DFT results

| Formula | Space group | measured | Method | Volume by a learned potential, on a structure that it relaxed and DFT didn't [Å³ per atom] | Formation energy by a learned potential, on a structure that it relaxed and DFT didn't [eV per atom] | Energy above rivals by a learned potential, on a structure that it relaxed and DFT didn't [meV per atom] |
|---|---|---|---|---|---|---|
| Zn3P2O8 | Cmce | Zn3P2O8 (phase not stated): formation enthalpy = -2892 kJ/mol (298 K); Zn3P2O8 (C2/c): volume = 12.80 Å³/atom (diffraction) | a learned potential, on a structure that the potential relaxed and DFT didn't | 9.97 | -2.242 | 62 |
| CaHo8Cu8Pb7 | Fmm2 | - | a learned potential, on a structure that the potential relaxed and DFT didn't | 22.18 | -0.332 | 157 |
| PZr | Fm-3m | volume = 18.30 Å³/atom (diffraction) | a learned potential, on a structure that the potential relaxed and DFT didn't | 18.08 | -1.490 | 37 |
| HfO | Fm-3m | - | a learned potential, on a structure that the potential relaxed and DFT didn't | 11.58 | -2.248 | 699 |
| AsNi | F-43m | AsNi (P63/mmc): volume = 14.07 Å³/atom (diffraction); AsNi (hexagonal, P63/mmc): formation enthalpy = -72 kJ/mol (298 K) | a learned potential, on a structure that the potential relaxed and DFT didn't | 18.08 | 0.103 | 452 |
| Ba2Cl2O | Ibam | - | a learned potential, on a structure that the potential relaxed and DFT didn't | 28.29 | -2.980 | 7 |